GGA-PBE run on TiHfSiGe (Pmmm) finished: formation energy = -0.46 eV/atom
LDA run on Al₃P₂Sb (P3m1) finished: volume per atom = 22.8 Å^3/atom
GGA-PBE run on Li₂PdIn (F-43m), under uniaxial strain of +2% in the [111] direction finished: density of states at the Fermi energy = 0.386 states/eV per atom, ⟨vF⟩ = 8.639 10⁵ m/s, strain energy per atom = 1.594 meV atom⁻¹, uniaxial normal stress (compression negative) = 1.760 GPa
GGA-PBEsol run on InGa₂PAs₂ (Imm2), biaxial ε∥ = -2%, (001) plane finished: volume per atom = 23.0 Å^3/atom
PET-OMAD-S+D3(BJ) (machine-learned potential) run on LiInBr₂I₂ (P2/m), biaxial ε∥ = +2%, (100) plane finished: strain energy per atom = 3.393 meV atom⁻¹, mean in-plane stress (negative in compression) = 0.925 GPa
PET-OMat-S (machine-learned potential) run on ThMn₂Si₂ (I4/mmm) (remark: not the ground state) finished: formation energy = -0.64 eV/atom
PET-MAD-S 1.6 (machine-learned potential) run on ScCu₂ (I4/mmm), biaxial ε∥ = -1.6%, (001) plane finished: volume per atom = 14.7 Å^3/atom
MACE-MPA-0+D3(BJ) (machine-learned potential) run on ordered Na₀.₅Li₀.₅Ta₀.₅Nb₀.₅O₃ (R3), under uniaxial strain of +1.2% in the [0001] direction finished: strain energy per atom = 0.563 meV atom⁻¹, uniaxial normal stress (compression negative) = 1.216 GPa
r²SCAN run on Hf₂Ti₆CN₃ (C2/m), -4.5% strain along [100], no Poisson relaxation finished: average nearest-neighbor distance = 2.074 angstrom, shortest Ti–neighbor distance in the first coordination shell = 2.050 angstrom, distance from Ti to its farthest first-shell neighbor = 2.142 angstrom
GGA-PBEsol run on Ti₂NbCu₃ (P3m1), pressurized to 15 GPa finished: unit cell dimension a = 2.617 angstrom, c = 13.18 angstrom, ρ_calc = 8.055 g/cm^3, average nearest-neighbor distance = 2.568 angstrom, average distance from the Nb site to its 12 nearest neighbors = 2.714 angstrom
RPBE run on AgNiCu₂ (P4mm), cell parameters taken from CoNiCu₂ finished: ⟨vF⟩ = 6.034 10⁵ m/s
GGA-PBE run on PtNiSi₂ (Pmn2₁), biaxial ε∥ = -2%, (001) plane finished: volume per atom = 13.6 Å^3/atom
HSE06@PBE run on BiAsSe₂Te, nanosheet finished: calculated band gap = 1.13 eV
optB88-vdW run on MoSTe (R3m) finished: formation energy = -0.57 eV/atom
MACE-MPA-0 (machine-learned potential) run on Zr₄AgCu (C2/m), biaxial ε∥ = +0.75%, (010) plane finished: volume per atom = 20.7 Å^3/atom
PBE+D3(BJ) run on TaTi₂SnSe₈ (P2/m), +3.38% shear deformation between [100] and [010] finished: mean density of states in a window of roughly ±0.4 eV centred on EF = 0.368 states/eV per atom, strain energy per atom = 3.103 meV atom⁻¹, shear stress = 1.321 GPa
GGA-PBE run on ordered MgSe₀.₂₅Te₀.₇₅ (P3m1) (remark: without LO-TO splitting) finished: highest optical phonon frequency at Γ = 294 cm⁻¹
LDA run on Ba₃TaPb₂O₉ (P4/mmm) (remark: doubtful: it includes the strain energy of another functional's geometry) finished: formation energy = -2.55 eV/atom
rev-vdW-DF2 run on GeSb₂S₄ (R3m), biaxial ε∥ = -1.5%, (0001) plane finished: volume per atom = 22.9 Å^3/atom
r²SCAN run on HfTi₂O₆ (C222) finished: CBM effective mass = 1.32 m_e
EAM (force field) run on Pt₃Ag₅ (Pm) finished: Voigt–Reuss–Hill shear modulus = 41.35 GPa, aggregate Young's modulus Y (VRH) = 112.5 GPa
GGA-PBEsol run on Hg₂PF (R3m), pressurized to 1.5 GPa finished: mean density of states in a window of roughly ±0.2 eV centred on EF = 0.207 states/eV per atom
GGA-PBEsol run on ordered Sc₀.₅Al₀.₅N (R-3m) finished: ρ_calc = 4.252 g/cm^3, average nearest-neighbor distance = 2.111 angstrom, unit cell dimension a = 3.033 angstrom, c = 14.70 angstrom, average distance from the Sc site to its 6 nearest neighbors = 2.193 angstrom
LDA run on GaBAs₂ (R3m) finished: calculated band gap = 0.40 eV
LDA run on ordered HfRuAs₀.₅P₀.₅ (P-6), biaxial ε∥ = -2%, (0001) plane finished: ε⊥ (normal to the (0001) plane) = 2.062 %
WC run on ordered BaZr₀.₅Ti₀.₅O₃ (Pmm2), biaxial ε∥ = +1%, (001) plane finished: strain energy per atom = 2.969 meV atom⁻¹, mean in-plane stress (negative in compression) = 3.343 GPa
GGA-PBEsol run on CaAl₂ZrO₆ (P4/mmm) finished: Debye temperature from elastic constants = 834.7 K
GGA-PBEsol run on L12-ordered Fe₃Pt finished: unit cell dimension a = 3.672 angstrom, ρ_calc = 12.16 g/cm^3, average nearest-neighbor distance = 2.597 angstrom [experimental value: a = 3.87 Å (diffraction)]
GGA-PBE run on α-Cr₂O₃, biaxial ε∥ = +0.5%, (11-20) plane finished: calculated band gap = 1.78 eV [experimental value: unstrained Cr2O3 (eskolaite, R-3c): band gap 3.5 eV]
MACE-MPA-0 (machine-learned potential) run on LiNbO₃ (P4mm), +3.38% shear deformation between [001] and [110] (remark: without LO-TO splitting) finished: highest optical phonon frequency at Γ = 740 cm⁻¹ [experimental value: unstrained LiNbO3 (R-3): highest zone-centre phonon 738 cm⁻¹ (powder, Raman scattering)]
rev-vdW-DF2 run on ordered W₀.₂₅Mo₀.₇₅Se₂ (Pmm2), under uniaxial strain of +0.75% in the [100] direction finished: unit cell dimension a = 3.328 angstrom, b-axis length = 13.02 angstrom, c = 5.712 angstrom, ρ_calc = 7.405 g/cm^3, average nearest-neighbor distance = 2.539 angstrom, shortest Mo–neighbor distance in the first coordination shell = 2.538 angstrom
GGA-PBE run on Hg₂Bi (Fd-3m) finished: formation energy = 0.21 eV/atom